Cd2Ge2Te3Se (R3m) was studied in r2SCAN+rVV10, where its bulk modulus equals 44 GPa.
Within r2SCAN, Fe₂O₄Sr (Pnma, orthorhombic) is found to have a formation energy of -2.06 eV per atom.
Within strained cells' levels (r2SCAN, without spin-orbit coupling), BiCoTh (F4̄3m, cubic) (temperature: 900, bands: hse06, carriers: holes, doping: 19) is found to have a holes' deformation potential of 1.4 eV.
Within r2SCAN, Al₆HfZr (I4/mmm, tetragonal) is found to have a volume of 17.1 Å³ per atom.
Within TASK, AlO₃Sc (R3c, rhombohedral) is found to have a computed excess of the least direct gap over the band gap in TASK of 0.13 eV.
Within r2SCAN, CaCd2P2 (P-3m1) is found to have a density of 4.84 g/cm³, an energy above competing phases of -102 meV/atom and a cohesive energy of 2.92 eV/atom. When CaCd2P2 (P-3m1) is measured, the density is 4.87 g/cm³ (CaAl2Si2 type, X-ray density, X-ray diffraction).
Within r2SCAN+U, O₁₅SnTi₄V₂ (C2/c, monoclinic) is found to have a volume of 10.7 Å³ per atom.
Na₂O₄Se (Cmcm, orthorhombic) was studied in G0W0 from r2SCAN (with r2SCAN's spin-orbit coupling added), where its computed least direct gap by G0W0 with spin-orbit coupling equals 7.61 eV and its computed excess of the least direct gap over the band gap by G0W0 with spin-orbit coupling equals 0.15 eV.
Within r2SCAN, BiCsSn (Imm2, orthorhombic) is found to have a lattice thermal conductivity in its best direction at 300 K by the Boltzmann equation in r2SCAN of 0.25 W/(m K).
CdMgTe₂ (R3m, rhombohedral) was studied in r2SCAN+rVV10, where its formation energy equals -0.77 eV per atom.
Within r2SCAN with the coupling to phonons, Ni₅Si₃ (P6₃/mcm, hexagonal) is found to have a Sommerfeld coefficient γ in r2SCAN, with any correction for spin-orbit coupling of 9.07 mJ/(mol K²).
Within r2SCAN, LaO₄V (P2₁/c, monoclinic) (temperature: 600) is found to have a lattice thermal conductivity in its best direction at 600 K by the Boltzmann equation in r2SCAN of 1.62 W/(m K), a mean lattice thermal conductivity with one isotope of each element at 600 K by the Boltzmann equation in r2SCAN of 1.44 W/(m K), a share of the heat-carrying phonons' scattering that is by four-phonon collisions at 600 K by the Boltzmann equation in r2SCAN of 16.0 %, a free path beyond which half of the heat is carried at 600 K by the Boltzmann equation in r2SCAN of 3.9 nm, a lattice thermal conductivity along a at 600 K by the Boltzmann equation in r2SCAN of 1.32 W/(m K) and a lattice thermal conductivity along b at 600 K by the Boltzmann equation in r2SCAN of 1.39 W/(m K).
Bi₂CoMnO₆ (R3, rhombohedral) was studied in r2SCAN+U, where its bulk modulus equals 122 GPa.
Within r2SCAN, Cs₃Hf₂O₆Tl (Ama2, orthorhombic) is found to have an electronic permittivity by r2SCAN of 3.64.
Within r2SCAN+U, CrGeRuO6 (P42nm) is found to have a shear modulus of 110 GPa and a Young's modulus of 285 GPa.
ScS (P63/mmc) was studied in linear response in r2SCAN, where its electron-phonon coupling λ equals 0.47. Experiment gives ScS (rocksalt, Fm-3m) an electron–phonon coupling constant of 0.61 (ceramic, by McMillan's formula, specific heat with McMillan formula).
Heusler Fe₂MnSi was studied in r2SCAN, where its largest atomic moment equals 2.76 μB, its magnetisation equals 0.00 T, its size of the spin polarisation at Fermi level equals 0.00 % and its lead of parallel spins over the best other order equals -50 meV per magnetic atom. When Fe2MnSi (Fm-3m) is measured, the saturation moment per atom is 0.6 μB (L2_1, 5 K, bulk, prepared at 900 C).
Within r2SCAN, BeC₂V₂ (P6₃/mmc, hexagonal) is found to have a computed band gap of 0.00 eV.
Within Meep, on r2SCAN, TaReB4 (P-6m2) is found to have a contrast of the mask's dense lines of 95.9 % and a mask's difference in best focus between two pitches of 6.0 nm.
Within AMSET without the carriers' screening of phonons (r2SCAN's bands fitted to HSE06's, with spin-orbit coupling), CdZnSb4 (P41) (temperature: 600, bands: hse06, carriers: electrons, doping: 19) is found to have a rate at which polar phonons scatter electrons in the pure crystal at 600 K of 13.2 per ps and a Seebeck coefficient with 10¹⁹ electrons per cm³ at 600 K by AMSET of -379 μV/K.
Bi₃Cd₃Cu₉S₁₃Sn (R3, rhombohedral) was studied in HSE06, where its computed band gap equals 1.95 eV.
Within r2SCAN, mitrofanovite Pt₃Te₄ (R3̄m, rhombohedral) is found to have a root-mean-square Fermi velocity of 8.16 10⁵ m/s, a plasma frequency along a of 5.31 eV, a plasma frequency along b of 5.31 eV and a plasma frequency along c of 3.36 eV.
Within r2SCAN, from the Fermi surface, PSn (I4mm, tetragonal) is found to have a mean plasma frequency of 7.40 eV.
Co₆FeGa₅ (Cmmm, orthorhombic) was studied in r2SCAN, where its volume equals 11.6 Å³ per atom.